| compound | symmetry | case | functional | remark | result | experiment |
|---|---|---|---|---|---|---|
| TiS2 | P-3m1 | - | PBE+D3(BJ) | - | elastic constant C13 12.95 GPa; elastic constant C33 63.98 GPa; elastic constant C44 22.20 GPa; polycrystalline Poisson's ratio ν (Hill average) 0.195 | - |
| RuRhAl2 | P2/m | P2/m order | DFT-r2SCAN | - | density ρ 8.114 g/cc; average nearest-neighbor distance ⟨dNN⟩ 2.555 Å; unit-cell edge length a 5.156 Å; unit-cell parameter b 4.214 Å; length of lattice vector c 7.290 Å; conventional unit cell angle β 90.07 deg | - |
| MgLu2S4 | I-42d | - | PBE+D3 | doubtful: it includes the strain energy of another functional's geometry | E_f -1.95 eV/atom | - |
| monoclinic InGaO3 | - | (001) in-plane biaxial strain of +3%, no out-of-plane cell relaxation | DFT-PBEsol | - | me* 0.19 m0 | - |
| Pt3Ni5Ge3Si5 | Pm | - | BLYP | - | density of electronic states g(E) within roughly 0.4 eV on either side of the Fermi level 0.301 states/eV per atom | - |
| ordered Ga0.75Al0.25Sb | R3m | +1% [0001] uniaxial strain | PET-OMat-S (machine-learned potential) | - | ΔE vs. the undeformed cell 0.813 meV/atom; σ (uniaxial, tension positive) 0.871 GPa | - |
| HfTaCrN3 | Imm2 | with the lattice vectors of HfTaNbN3 | DFT-PBEsol | - | average nearest-neighbor distance ⟨dNN⟩ 2.134 Å; avg. NN distance at the Cr site (6 neighbors) 2.225 Å | - |
| Pd3AlPb2Br2 | Imm2 | - | DFT (LDA) | - | V/N 22.4 Å^3/atom | - |
| AgCuMn2As2 | P-4m2 | - | SevenNet-l3i5 (machine-learned potential) | without LO-TO splitting | highest optical phonon frequency at Γ 204 1/cm | - |
| ordered W0.75Mo0.25O3 | P4 | - | DFT-PBE | - | lowest ω_opt(Γ) (< 0 if imaginary) -225.9 1/cm | - |
| ordered SnS0.5Se0.5 | Pmm2 | -0.5% [010] uniaxial strain | DFT-PBEsol | - | V/N 25.1 Å^3/atom | - |
| K2CuCl4 | P4/mmm | - | r2SCAN+rVV10 | not the ground state | V/N 28.2 Å^3/atom | - |
| Pt2NiSb2 | Ibam | - | DFT-PBE | - | E_f -0.33 eV/atom | - |
| BaFI | P4/nmm | on the lattice of BaFBr | DFT-r2SCAN | - | hole effective mass (harmonic mean over directions) 0.801 m0 | - |
| indium bismuthide (InBi) | Immm | +1% [100] uniaxial strain | DFT-PBEsol | - | distance from In to its farthest first-shell neighbor 3.302 Å; mean ε_trans -0.226 % | - |
| ordered InSb0.5As0.5 | I-42d | - | DFT-PBE | - | V/N 32.9 Å^3/atom | - |
| Ni2AgSn | Fm-3m | ε_biax = +2.4% in the (111) plane | DFT-PBEsol | - | V/N 14.6 Å^3/atom | - |
| KSnAs | P63/mmc | - | DFT-PBEsol | - | density ρ 3.938 g/cc; average nearest-neighbor distance ⟨dNN⟩ 3.070 Å; unit-cell edge length a 4.759 Å; length of lattice vector c 10.01 Å; avg. NN distance at the Sn site (3 neighbors) 2.748 Å | - |
| W3Cr3Ga2 | Pmm2 | - | DFT-PBE | - | density ρ 12.48 g/cc; average nearest-neighbor distance ⟨dNN⟩ 2.465 Å; unit-cell edge length a 4.751 Å; unit-cell parameter b 4.944 Å; length of lattice vector c 4.799 Å; avg. NN distance at the W site (14 neighbors) 2.806 Å | - |
| stannite copper cadmium tin selenide | - | +2% [110] uniaxial strain | DFT-r2SCAN | - | V/N 24.7 Å^3/atom | unstrained Cu2CdSnSe4 (I-42m): volume = 24.26 Å³/atom (diffraction) |
| Ga6N5As | Cm | - | LAK | - | density of electronic states g(E) within roughly 0.4 eV on either side of the Fermi level 0.033 states/eV per atom | - |
| LiGa2As2 | Cmmm | - | DFT-PBE | doubtful | density of electronic states g(E) within roughly 0.2 eV on either side of the Fermi level 0.403 states/eV per atom | - |
| orthorhombic MgSiN2 | Pna21 | - | PBE0@PBE | - | computed smallest valence-to-conduction band gap at the same k-point 6.472 eV | MgSiN2 (Pna21): smallest direct gap = 6.35 eV (film, optical transmittance) |
| ordered In0.75Al0.25P0.25As0.75 | P3m1 | - | DFT-PBEsol | - | V/N 26.1 Å^3/atom | - |
| Pb2ZrHfO6 | P4/mmm | - | MACE-MPA-0 (machine-learned potential) | - | V/N 14.6 Å^3/atom | - |
| TiTaC2 | P4/mmm | - | SevenNet-0 (machine-learned potential) | - | bulk modulus B 281 GPa | - |
| InGa2As3 | P3m1 | - | PBE0 | - | computed E_gap 1.04 eV | - |
| Mg6Zn2Te7Se | Imm2 | -1.5% biaxial strain in the (001) plane | DFT-PBEsol | - | hole effective mass (harmonic mean over directions) 0.277 m0; ΔE vs. the undeformed cell 3.430 meV/atom; mean in-plane normal stress in the tension-positive convention -1.401 GPa | - |
| LaPd2Sb2 | P4/nmm | ε_biax = -1% in the (100) plane | DFT-r2SCAN | - | V/N 22.8 Å^3/atom | - |
| ScGeSbTe4 | I-4m2 | ε_biax = -1.5% in the (001) plane | DFT-PBE | - | unit-cell edge length a 5.943 Å; length of lattice vector c 11.95 Å; density ρ 5.901 g/cc; average nearest-neighbor distance ⟨dNN⟩ 2.947 Å; min. Sc–1NN distance 2.913 Å; distance from Sc to its farthest first-shell neighbor 2.972 Å | - |
| zirconium germanate (ZrGeO4) | P-421m | - | DFT-PBEsol | - | ΘD (elastic) 645.5 K | - |
| GaBP2 | P3m1 | -2% uniaxial strain along [0001] | WC | - | computed smallest valence-to-conduction band gap at the same k-point 0.811 eV | - |